DFT results

[r2SCANh] YAG (Y3Al5O12) (Ia-3d, No. 230) (remark: without LO-TO splitting): highest optical phonon frequency at Γ = 877 cm⁻¹; vs expt.: highest zone-centre phonon = 857 cm⁻¹ (garnet, powder, 300 K, Raman spectroscopy)
[PBEsol, harmonic, on the crystal relaxed again in that] PtSe2 (P-3m1) (remark: relaxed again to a c axis 8% shorter than its ground state's; without LO-TO splitting): highest optical phonon frequency at Γ = 217 cm⁻¹